1. Co2CuAl5 (Pm): PBEsol volume 12.9 Å3/atom
2. Y3Ru2Cd (P4/mmm): PET-OMat-S (machine-learned potential) (remark: without LO-TO splitting) highest phonon wavenumber at q = 0 (without LO–TO splitting) 200 cm-1
3. Mn8C3N (C2/m): r2SCAN calculated band-gap energy 0.00 eV
4. omega-phase Nb, -1.5% [1-100] uniaxial strain: HSE06 volume 18.1 Å3/atom; vs lab value: unstrained Nb (Im-3m): volume 18.56 Å³/atom (diffraction)